Calculated properties

According to r²SCAN+rVV10, RbNaCdSe2 (No. 62) has a V/N of 29.1 A^3/atom.

At the DFT (PBE) level, Ti2WC3 (No. 164) shows a V/N of 10.2 A^3/atom.

According to DFT (PBE), Cs2Au2SnS4 (No. 70) has a V/N of 33.3 A^3/atom. When it is measured, the volume is 29.98 Å³/atom (diffraction).

At the r²SCAN+rVV10 level, SmOCl (samarium oxide chloride) (No. 129) shows a V/N of 17.6 A^3/atom. Measurements on it find a volume of 17.76 Å³/atom (diffraction).